Simulation summary

We ran DFT-r2SCAN on MnRuOsSb (F-43m) and found that its elastic shear modulus is 107 GPa and its Young's modulus is 278 GPa.
When TlAgHgTe2 (Pnma, no. 62) (spin polarization neglected) is calculated with r²SCAN+rVV10, the elastic shear modulus is 4.9 GPa and the Young's modulus is 14 GPa.
We ran DFT-PBE on Ho2Nb2Ru7Ge6 (Fmmm) (no spin) and found that its elastic shear modulus is 94 GPa and its Young's modulus is 239 GPa.
When HgPtS2 (C2/m, no. 12) is calculated with r²SCAN+rVV10, the elastic shear modulus is 13.8 GPa and the Young's modulus is 37.3 GPa.
When Li3Mg2Zr2B2 (P-6m2, no. 187) is calculated with DFT-r2SCAN, the elastic shear modulus is 28 GPa and the Young's modulus is 70 GPa.
When GdGaAl (Imm2, no. 44) is calculated with DFT-r2SCAN, the elastic shear modulus is 44 GPa and the Young's modulus is 110 GPa.
We ran DFT-PBE on Sm2CrN3 (Immm, no. 71) and found that its elastic shear modulus is 108 GPa and its Young's modulus is 265 GPa.
When AcF3 (P63/mmc, no. 194) is calculated with r²SCAN+rVV10, the elastic shear modulus is 40 GPa and the Young's modulus is 106 GPa.
When LiAlSiO4 (Imma, no. 74) is calculated with DFT-r2SCAN, the elastic shear modulus is 142.6 GPa and the Young's modulus is 348 GPa.
We ran DFT-PBE on tetragonal MoSi2 and found that its elastic shear modulus is 180.2 GPa and its Young's modulus is 418 GPa. Experiment gives MoSi2 (I4/mmm) a shear modulus of 162.9 GPa (tetragonal, 298 K, about 95% dense, 5.966 g/cc) and a Young's modulus of 440 GPa (at room temperature).
We ran DFT-r2SCAN on Fe3Ni3Ge2 (R3m, no. 160) and found that its elastic shear modulus is 53 GPa and its Young's modulus is 145 GPa.
When ScW2O6 (P42/mnm, no. 136) is calculated with DFT-r2SCAN, the elastic shear modulus is 102 GPa and the Young's modulus is 271 GPa.
We ran DFT-r2SCAN on Li2CuSn (F-43m) and found that its elastic shear modulus is 37 GPa and its Young's modulus is 91 GPa.
We ran r²SCAN+rVV10 on TlHgCl3 (P3121, no. 152) and found that its elastic shear modulus is 6 GPa and its Young's modulus is 15 GPa.
When MgNi3B2 (P6222) is calculated with DFT-r2SCAN, the elastic shear modulus is 97 GPa and the Young's modulus is 252 GPa.
We ran DFT-r2SCAN on MgAl3 (Pm-3m) (no spin) and found that its elastic shear modulus is 43 GPa and its Young's modulus is 109 GPa.
We ran r²SCAN+rVV10 on Cs2C7N10 (P1, no. 1) and found that its elastic shear modulus is 14 GPa and its Young's modulus is 35 GPa.
We ran DFT-r2SCAN on Zr2CH (P3m1, no. 156) and found that its elastic shear modulus is 87 GPa and its Young's modulus is 219 GPa.
When Ni (spin polarization neglected) is calculated with DFT-r2SCAN, the elastic shear modulus is 78 GPa and the Young's modulus is 211 GPa. Measurements on Ni (Fm-3m) find a shear modulus of 79 GPa (soft-annealed) and a Young's modulus of 210 GPa (approximate).
We ran DFT-PBE on CoSbS (P213, no. 198) and found that its elastic shear modulus is 84 GPa and its Young's modulus is 202 GPa.
When BaTiO3 (I-43m) is calculated with DFT-r2SCAN, the elastic shear modulus is 64 GPa and the Young's modulus is 162 GPa. Experimentally, BaTiO3 (P4mm) has a shear modulus of 37 GPa (298 K) and a Young's modulus of 110 GPa.
When Y2Be2O5 (C2/c, no. 15) is calculated with DFT-r2SCAN, the elastic shear modulus is 97 GPa and the Young's modulus is 243 GPa.
When Tl2PbO2 (Pnma) is calculated with r²SCAN+rVV10, the elastic shear modulus is 7 GPa and the Young's modulus is 18 GPa.
When C14 ZrAl2 (P63/mmc, no. 194) is calculated with DFT-r2SCAN, the elastic shear modulus is 99 GPa and the Young's modulus is 234 GPa.
When CrSi2 (Fddd, no. 70) is calculated with DFT-r2SCAN, the elastic shear modulus is 156 GPa and the Young's modulus is 377 GPa. Experiment gives CrSi2 (P6222) a shear modulus of 147 GPa and a Young's modulus of 354.6 GPa.
We ran r²SCAN+rVV10 on PtSnS (Pca21, no. 29) and found that its elastic shear modulus is 69 GPa and its Young's modulus is 177 GPa.
We ran DFT-r2SCAN on Pd2PbSn3 (P-4m2, no. 115) and found that its elastic shear modulus is 20 GPa and its Young's modulus is 56 GPa.
When Ta3Re2GeSi2 (Cmcm, no. 63) is calculated with DFT-r2SCAN, the elastic shear modulus is 74 GPa and the Young's modulus is 202 GPa.
When L10 NiZn (P4/mmm) is calculated with DFT-PBE, the elastic shear modulus is 63 GPa and the Young's modulus is 166 GPa.
We ran r²SCAN+rVV10 on CsAuAs2 (C2/m, no. 12) and found that its elastic shear modulus is 13 GPa and its Young's modulus is 34 GPa.
When YNb4N5 (R-3m, no. 166) is calculated with DFT-r2SCAN, the elastic shear modulus is 190 GPa and the Young's modulus is 470 GPa.
When NiBeSi (Pnma, no. 62) (spin polarization neglected) is calculated with DFT-r2SCAN, the elastic shear modulus is 99 GPa and the Young's modulus is 252 GPa.